Formula & Space group & System & lab value & Method & Remark & Result \\
\hline
Zn2SSe & R3m & - & - & DD-RSH-CAM & - & computed smallest direct gap 3.079 eV \\
rubidium hydrosulfide (RbHS) & No. 63 & relaxed at 3 GPa from an Ama2 cell & - & LDA & - & computed smallest direct gap 3.023 eV \\
gallium(II) sulfide (GaS) & No. 166 & - & GaS (3-layer polytype, R-3m): band gap = 2.55 eV (film, room-temperature photoluminescence) & HSE06+D3(BJ) & - & computed smallest direct gap 2.630 eV \\
TeCl3 & Cm & at 6 GPa & - & LDA+SOC & - & computed smallest direct gap 2.457 eV \\
CsK4Cl5 & No. 71 & - & - & DD-RSH-CAM+SOC & - & computed smallest direct gap 8.773 eV \\
InGaAlN3 & No. 156 & -2% biaxial strain parallel to (11-20) & - & HSE06 & - & computed smallest direct gap 2.038 eV \\
Cs2LiAlCl6 & No. 225 & under 1.5 GPa pressure & - & LDA & - & computed smallest direct gap 3.794 eV \\
LaFBr2 & No. 194 & under uniaxial strain of +1.5% in the [11-20] direction & - & LDA & - & computed smallest direct gap 3.494 eV \\
A-type Y2O3 & P-3m1 & +5.4% shear strain between [0001] and [11-20] & unstrained Y2O3 (Ia-3): band gap = 5.8 eV & PBEsol & - & computed smallest direct gap 4.434 eV \\
Cd4S2SeTe & No. 156 & - & - & M11 & - & computed smallest direct gap 5.251 eV \\
Cs3RbCu2P2 & Pm & - & - & DD-r²SCANH & - & computed smallest direct gap 2.110 eV \\
half-Heusler HfPdSn & - & -2.4% biaxial strain parallel to (111) & - & TASK & - & computed smallest direct gap 1.686 eV \\
MgHgTe2 & No. 122 & - & - & HSE06 & - & computed smallest direct gap 1.567 eV; hole mass (harmonic mean over directions) 0.268 m_e \\
Ba2CaSb2 & No. 164 & - & - & PBEsol & - & computed smallest direct gap 0.533 eV \\
LiZnP & F-43m & at 6 GPa & - & LDA & - & computed smallest direct gap 2.161 eV \\
InGa2AlSb4 & No. 111 & +1% biaxial strain parallel to (001) & - & HSE06 & - & computed smallest direct gap 0.619 eV; energy relative to the unstrained cell 1.558 meV/atom; mean in-plane stress, positive in tension 0.809 GPa \\
GeBiTe3 & R-3 & +4.5% uniaxial strain along [1-100], other dimensions held & - & LDA & - & computed smallest direct gap 0.176 eV \\
Mg2SnSiP4 & I-4 & - & - & HISS & - & computed smallest direct gap 2.608 eV \\
BaPb2SnTe4 & No. 123 & - & - & PBEsol & - & computed smallest direct gap 0.747 eV \\
NaLuO2 & No. 194 & under 2 GPa pressure & - & HSE06 & - & computed smallest direct gap 5.442 eV \\
Al6P5As & No. 21 & under uniaxial strain of +0.8% in the [010] direction & - & r²SCAN & - & computed smallest direct gap 1.838 eV \\
Hf2PtS4Se2 & No. 12 & - & - & DD-RSH-CAM+SOC & - & computed smallest direct gap 1.736 eV \\
LaLuCu2O2Te2 & P4mm & - & - & B1WC & - & computed smallest direct gap 2.281 eV \\
LaPtSbO6 & No. 149 & (0001) biaxial strain, ε∥ = +1.6%, ε⊥ = 0 & - & HSE06 & - & computed smallest direct gap 4.096 eV \\
hexagonal gallium(III) sulfide & - & +1% biaxial strain parallel to (11-20) & unstrained Ga2S3 (Cc): band gap = 3.2 eV & HSEsol & - & computed smallest direct gap 2.794 eV \\
Ga5As4Sb & No. 44 & - & - & v2-sregTM & - & computed smallest direct gap 0.480 eV \\
tetragonal calcium tungstate & - & applied [001]–[110] shear of +0.75% & - & SOGGA & - & computed smallest direct gap 4.012 eV \\
RbNa2Bi & No. 225 & - & - & HSE06 & - & computed smallest direct gap 0.405 eV \\
In2GaN3 & P-3m1 & - & - & TASK & doubtful: the run may have ended in a false, metastable or unconverged electronic or spin state & computed smallest direct gap 1.518 eV \\
GaAl3N4 & No. 156 & under uniaxial strain of +1.5% in the [0001] direction & Al0.75Ga0.25N (alloy, wurtzite, P63mc): band gap = 5.25 eV (film, 300 K, deep-UV photoluminescence) & LDA & - & computed smallest direct gap 3.269 eV \\
Al3BP4 & No. 25 & - & - & r²SCAN & - & computed smallest direct gap 1.282 eV \\
Si3Ge7 & No. 160 & -1% biaxial strain parallel to (0001) & - & r²SCAN+SOC & - & computed smallest direct gap 0.803 eV \\